Calculated properties

At the PET-OMat-S (machine-learned potential) level, CsCl-type ZnLa (space group Pm-3m) shows a volume per atom of 27 Å3/atom. In experiments on it, the volume is 26.37 Å³/atom (diffraction). At the PBE level, Li4ZnCd3As4 (space group P-43m) (at 4 GPa) shows a volume per atom of 19 Å3/atom. According to r2SCAN+rVV10, rhombohedral Bi2Se3 (space group R-3m) has a volume per atom of 29 Å3/atom. Experimentally, Bi2Se3 (R-3m) has a volume of 28.38 Å³/atom (diffraction). At the SevenNet-l3i5 (machine-learned potential) level, Pd2NiPtGe4 (space group Pm) (-3% biaxial strain in the (100) plane) shows a volume per atom of 16 Å3/atom. According to PBE, Ba2Hf2P3Br3 (space group P-6m2) has a volume per atom of 29 Å3/atom. At the PET-OMat-S (machine-learned potential) level, CoNi2Si6 (space group I4/mmm) shows a volume per atom of 13 Å3/atom. At the PBE+D4 level, GaBNAs (space group P3m1) shows a volume per atom of 13 Å3/atom. At the AM05 level, Ta2NbCrN4 (space group P3m1) (remark: doubtful) shows a volume per atom of 12 Å3/atom. At the PET-OMat-S (machine-learned potential) level, KNaLi2Se2 (space group P4mm) (+1% biaxial strain in the (001) plane) shows a volume per atom of 23 Å3/atom. According to RPBE, GeTi2O6 (space group C2) has a volume per atom of 18 Å3/atom. According to PBE, AuIn (space group P4/mmm) (+1% uniaxial strain along [001]) has a volume per atom of 21 Å3/atom. At the PBE level, CuIn (space group R-3m) (at 15 GPa) shows a volume per atom of 16 Å3/atom. At the PBEsol level, InBNSb (space group P3m1) (-0.75% biaxial strain in the (11-20) plane) shows a volume per atom of 17 Å3/atom. According to MACE-MPA-0 (machine-learned potential), ScGaAl2O6 (space group Cm) has a volume per atom of 11 Å3/atom. At the MACE-MPA-0 (machine-learned potential) level, W2MoN3 (space group Amm2) shows a volume per atom of 10 Å3/atom. At the PBEsol level, La3Ir8Ag (space group R3m) (-0.75% biaxial strain in the (0001) plane) shows a volume per atom of 18 Å3/atom. At the SevenNet-l3i5 (machine-learned potential) level, TlAlNP (space group R3m) (at 3 GPa) shows a volume per atom of 18 Å3/atom. According to PBEsol, AlB2N3 (space group Cmc21) has a volume per atom of 7 Å3/atom. At the PBE+D3(BJ) level, Mo3VS8 (space group Pmm2) (-0.5% biaxial strain in the (010) plane) shows a volume per atom of 17 Å3/atom. At the r2SCAN level, HfNb2 (space group Fd-3m) shows a volume per atom of 20 Å3/atom. At the PET-OMAD-S (machine-learned potential) level, MoAl2 (space group I41/amd) (-1% biaxial strain in the (001) plane) shows a volume per atom of 15 Å3/atom. According to PBE, beta-elemental mercury (remark: doubtful: it relaxed to a cell whose proportions differ from the given one's by over 8%) has a volume per atom of 30 Å3/atom. In experiments on Hg (P21/c), the volume is 45.13 Å³/atom (diffraction). According to PBE+D3(BJ), BiSb3SeTe5 (space group Cm) (+1.6% biaxial strain in the (010) plane) has a volume per atom of 32 Å3/atom. At the MACE-MPA-0 (machine-learned potential) level, ScAgTi2O6 (space group I-42m) shows a volume per atom of 11 Å3/atom. According to SevenNet-l3i5 (machine-learned potential), Mg3CdF8 (space group C2/m) has a volume per atom of 12 Å3/atom. According to PET-OMat-S (machine-learned potential), RuIr (space group P-6m2) (-3% biaxial strain in the (0001) plane) has a volume per atom of 14 Å3/atom. According to rev-vdW-DF2, sodium metaphosphate (space group R3m) has a volume per atom of 14 Å3/atom. Experiment gives NaPO3 (P21/c) a volume of 13.12 Å³/atom (diffraction). At the MACE-MPA-0 (machine-learned potential) level, TiMoRu3Ir3 (space group P4mm) shows a volume per atom of 15 Å3/atom. According to GFN1-xTB (tight binding), Ge3Si (space group P-6m2) (+1% uniaxial strain along [0001]) has a volume per atom of 24 Å3/atom. At the PBE level, cubic calcium fluoride shows a volume per atom of 14 Å3/atom. In experiments on it, the volume is 13.59 Å³/atom (298 K, diffraction). At the MACE-MPA-0 (machine-learned potential) level, Hf5GaSn3 (space group P63/mcm) (-1% uniaxial strain along [1-100]) shows a volume per atom of 21 Å3/atom. At the MACE-MPA-0 (machine-learned potential) level, Hf2Al3C4 (space group P63/mmc) shows a volume per atom of 12 Å3/atom.